Task: estimate the PBEsol result for CaNiIn2 in Cmcm.
Answer: formation energy -0.41 eV per atom

Task: estimate the HSE06, as a correction to r2SCAN+rVV10 result for a (001)-oriented surface of Zn2(PO4)(OH) in P-1.
Answer: ionisation energy by HSE06 8.24 eV and electron affinity by HSE06 at the most stable face 2.82 eV

Q: What does r²SCAN give for the La2Rh2In (021) surface in C2/c?
A: The surface energy is 0.95 J/m².

Task: estimate the r2SCAN+D4 result for Ta5Se2 in I4/mmm.
Answer: elongation of the equilibrium shape 1, flatness of the equilibrium shape 8.19, share of the equilibrium shape on its main form of face 81 %, mean surface energy of the equilibrium shape 0.50 J/m² and sphericity of the equilibrium shape 0.49

Q: What does band alignment (HSE06, as a correction to r2SCAN+rVV10) give for the (100) surface of La4O4Se3 in Amm2 (remark: a learned potential puts a cut that couldn't be used 0.14 J/m² lower)?
A: The limiting barrier from CdTe by HSE06 is -0.94 eV, the barrier for holes from CdTe by HSE06 at the most stable face is -0.94 eV and the barrier for electrons from CdTe by HSE06 at the most stable face is 1.35 eV.

Q: What does r2SCAN+rVV10 give for Ba2ZrN2 in P-3m1?
A: The barrier to sliding is 0.68 meV/Å² and the barrier to sliding, at the harder gap if there are two is 0.68 meV/Å².

Q: What does vdW-DF-cx give for Pb3Bi2Se6 in R-3m?
A: The density is 8.02 g/cm³ and the energy above competing phases is 3 meV/atom.

Task: estimate the r2SCAN+rVV10 result for AuHg8As15 in Cm.
Answer: bulk modulus 26 GPa

Task: estimate the r²SCAN result for CsCl-type YCu.
Answer: formation energy -0.22 eV per atom
Measurements on it find a formation enthalpy of -39 kJ/mol, or -0.2 eV/atom.

Task: estimate the r2SCAN+rVV10 result for KHTeOF4 in P21.
Answer: shear modulus 9 GPa and Young's modulus 24 GPa

Q: What does r²SCAN give for the Ag2InGaTe2Se2 (11-1) surface in C2?
A: The surface energy is 0.32 J/m².

Q: What does r²SCAN give for HfTiB4 in P6/mmm?
A: The magnetic moment is 0.00 μB per atom.